crystal & symmetry & system & functional & result & measured \\
\hline
ThBiSe (001) surface & P4/nmm & 8.7 Å thin film & PBEsol & workfunction 3.3 eV & - \\
Pt₂AuAg (010) surface & C2/m & 5.6 Å thin film & LDA & mean density of states in a window of roughly ±0.2 eV centred on EF 0.833 states/eV per atom & - \\
HfMoCN & P3m1 & Sn substituting for Hf, 1 in 9 & r²SCAN & a 2.992 Å; lattice constant c 5.804 Å; doped-site bond distance d_avg, averaged over the 6 nearest neighbours 2.445 Å; change in average atomic volume 0.846 % & - \\
IrPdSi₂ (010) surface & Pmn2₁ & 10.8 Å thin film & r2SCAN+rVV10 & mean density of states in a window of roughly ±0.2 eV centred on EF 0.517 states/eV per atom & - \\
TaWMo₂Si₈ & Pmmm & - & PBEsol & enthalpy of formation -0.5 eV/atom & - \\
Si₂GeC & P4̄m2 & - & LDA & volume per atom 15 Å3/atom & - \\
Sm₂O₂Te & I4/mmm & - & PBEsol & a 3.951 Å; lattice constant c 12.66 Å; density 7.737 g/cm³; average nearest-neighbor distance 2.509 Å; closest atom–atom distance 2.271 Å & a = 3.996, c = 12.607 Å (powder X-ray diffraction) \\
AgGaSSe & Cc & (010) surface, 8.2 Å film & PBEsol & surface energy 0.4 J/m2 & - \\
Al2AsSb & R3m & - & PBEsol & polycrystalline shear wave velocity 2.869 km/s; Debye characteristic temperature from elastic data 320.7 K & - \\
ilmenite-type NiTiO₃ (0001) surface & - & 9.0 Å thin film & SevenNet-l3i5 (machine-learned potential) & surface energy 1.6 J/m2 & - \\
NaBaBi & P6̄2m & - & PBEsol & a 8.560 Å; lattice constant c 5.102 Å; density 5.682 g/cm³; average nearest-neighbor distance 3.389 Å; closest atom–atom distance 3.280 Å & a = 8.591, c = 5.091 Å (diffraction) \\
IrCu5Al4 & C2/m & (010) surface, 8.0 Å film & PBEsol & workfunction 4.8 eV & - \\